Calculations on matlockite-type calcium hydride bromide (-1% biaxial strain parallel to (001)) with PBE+D3(BJ) (remark: without LO-TO splitting) yield an ω_max(Γ) of 1036 cm-1. With PET-OMat-S (machine-learned potential), we obtain for Ag3Sn in I4/mmm, No. 139 (remark: without LO-TO splitting) an ω_max(Γ) of 134 cm-1. Calculations on Sn2PtS5Se in Cm, No. 8 with SevenNet-0+D3(BJ) (machine-learned potential) (remark: without LO-TO splitting) yield an ω_max(Γ) of 303 cm-1. Calculations on layered LiCrO2 in R-3m with MACE-MPA-0 (machine-learned potential) (remark: not the ground state; without LO-TO splitting) yield an ω_max(Γ) of 512 cm-1. In the lab, LiCrO2 (R-3m) shows a highest zone-centre phonon of 589 cm⁻¹ (powder, Raman scattering at ambient conditions). Calculations on LiBGeO4 in I-4, No. 82 with r²SCAN (remark: without LO-TO splitting) yield an ω_max(Γ) of 924 cm-1. With PBE, we obtain for GeSiO4 in Cmmm (+0.5% biaxial strain in the (100) plane) (remark: without LO-TO splitting) an ω_max(Γ) of 836 cm-1. With MACE-MPA-0 (machine-learned potential), we obtain for Ge2HfZrO6 in P4/mmm, No. 123 (remark: without LO-TO splitting) an ω_max(Γ) of 795 cm-1. With r²SCAN, we obtain for ordered AlSb0.25As0.75 in Pmm2, No. 25 (remark: without LO-TO splitting) an ω_max(Γ) of 382 cm-1. With r²SCAN, we obtain for Si (elemental silicon) (remark: without LO-TO splitting) an ω_max(Γ) of 518 cm-1. In experiments on it, the highest zone-centre phonon is 520 cm⁻¹ (Raman scattering). Calculations on ZrNbN2 in P-6m2, No. 187 (-1% biaxial strain parallel to (0001)) with PBEsol (remark: without LO-TO splitting) yield an ω_max(Γ) of 657 cm-1. With PET-OMat-S (machine-learned potential), we obtain for Pb5C3Ge2 in Imm2, No. 44 (remark: without LO-TO splitting) an ω_max(Γ) of 460 cm-1. With PET-OMAD-S (machine-learned potential), we obtain for W2MoS9 in Cmmm, No. 65 (remark: without LO-TO splitting) an ω_max(Γ) of 453 cm-1. Calculations on Pb3S2Se in I4/mmm, No. 139 with LDA (remark: without LO-TO splitting) yield an ω_max(Γ) of 190 cm-1. Calculations on InGa4AlP6 in R3, No. 146 (+2% biaxial strain parallel to (0001)) with r²SCAN+D3(BJ) (remark: without LO-TO splitting) yield an ω_max(Γ) of 426 cm-1. Calculations on a nanosheet of SnTe (tin monotelluride) with PBE (remark: without LO-TO splitting) yield an ω_max(Γ) of 160 cm-1. With LDA, we obtain for a nanosheet of ZrS2 (zirconium(IV) sulfide) (ε_biax = +2% in plane) (remark: without LO-TO splitting) an ω_max(Γ) of 334 cm-1.